Formula	Symmetry	Case	experiment	Functional	Remark	Result
BaY$_2$ZnO$_5$	Pnma, No. 62	-	-	revPBE+D3	-	energy of formation -2.9 eV/atom
K$_2$Mo$_2$O$_7$ (potassium dimolybdate)	P$\bar{1}$, No. 2	-	-	hybrid DFT (HSE06)	-	calculated band gap 5.1 eV
Na2In2GeS6	Cc	on the r2SCAN+rVV10 structure	band gap 3.17 eV (powder, 298 K, UV-vis diffuse reflectance)	r2SCANh	-	calculated least direct gap 3.38 eV
Tl$_2$SnS$_3$	C2/m, No. 12	on the r2SCAN+rVV10 structure	band gap 1.44 eV (monoclinic)	HISS	-	calculated band gap 1.6 eV
Tl$_2$SeO$_4$ (thallium(I) selenate)	Pnma, No. 62	-	formation enthalpy -151 kcal/mol (298 K)	revTPSS	it relaxed far from the starting structure	energy of formation -0.8 eV/atom
rock-salt LiBr	Fm-3m	-	static permittivity 13.23 (293 K)	HSEsol	-	static permittivity 13
β-magnesium molybdate	C2/m, No. 12	-	volume 13.23 Å³/atom (293 K, diffraction)	LAK	-	volume 13 Å³/atom
Be2(BO3)(OH)	Pbca	-	a = 4.436, b = 9.654, c = 12.347 Å (diffraction, on the paper's own axes)	r2SCAN+rVV10	-	lattice constant a 4.420 Å; lattice constant b 9.687 Å; lattice constant c 12.059 Å
β-cadmium tellurite	-	-	CdTeO3 (amorphous): formation enthalpy -1.28 eV/atom	vdW-DF-cx	-	energy of formation -1.2 eV/atom
Na2In2SiS6	Cc	-	-	RPBE	-	lattice constant a 12.352 Å; lattice constant b 8.176 Å; lattice constant c 12.676 Å; cell angle β 107.62 degrees
B1 ytterbium monotelluride	-	-	zone-centre TO phonon 98 cm⁻¹ (IR)	revPBE+D3	without LO-TO splitting	top optical phonon 131 cm-1
Zr$_2$InC MAX phase	-	-	-	r2SCAN+D4	-	isotropic shear modulus 90.1 GPa; isotropic Young's modulus 219 GPa; isotropic Poisson's ratio 0.216; elastic constant C11 267 GPa; elastic constant C12 66.9 GPa; elastic constant C13 63.5 GPa
rock-salt KCl	Fm-3m	-	volume 31.15 Å³/atom (diffraction)	DFT-PBE	-	volume 32 Å³/atom
fcc nickel	-	-	longitudinal speed of sound 6040 m/s (298 K), transverse speed of sound 3 km/s (approximate), Debye temperature 375 K (fcc)	BEEF-vdW	-	longitudinal speed of sound 5.86 km/s; transverse speed of sound 3.19 km/s; Debye temperature 470 K
K3Cr2P3S12	P21/c	-	volume 25.68 Å³/atom (diffraction)	DFT-PBEsol	-	volume 26 Å³/atom
Bi$_3$FeMo$_2$O$_{12}$ (bismuth iron molybdate)	C2/c, No. 15	-	-	HSEsol	in its own antiferromagnetic order	net moment 0.0 μB/atom
inverse spinel copper(II) ferrite	Imma, No. 74	-	-	hybrid DFT (HSE06)	-	volume 11 Å³/atom
BiCuOSe (bismuth copper oxyselenide)	P4/nmm, No. 129	on the r2SCAN structure	band gap 0.8 eV (ZrSiCuAs type, indirect)	r2SCAN with independent particles and HSE06's gap, where absorption reaches 1 per μm	by direct transitions alone, 0.14 eV above the indirect gap	calculated optical gap 1.27 eV
thortveitite-type manganous pyrophosphate	C2/m, No. 12	on the r2SCAN structure	refractive index 1.695 (at 589 nm)	hybrid DFT (HSE06)	on the structure from r²SCAN, of the electrons alone, at long wavelengths	refractive index 1.71; birefringence 0.0260
TmFeO$_3$ (thulium orthoferrite)	Pnma, No. 62	-	-	BLYP	of the electrons alone, at long wavelengths	refractive index 3.52; birefringence 0.235
perovskite KNiF3	Pm-3m	-	-	rVV10	-	energy of formation -2.4 eV/atom
CsGdCdSe$_3$	Cmcm, No. 63	-	-	BLYP	-	spin moment of Gd 6.88 μB
C15 PrPt$_2$	-	-	-	optB88-vdW	-	energy of formation -1.1 eV/atom
CeB$_4$ (cerium tetraboride)	P4/mbm, No. 127	-	-	optB86b-vdW	-	net moment 0.0 μB/atom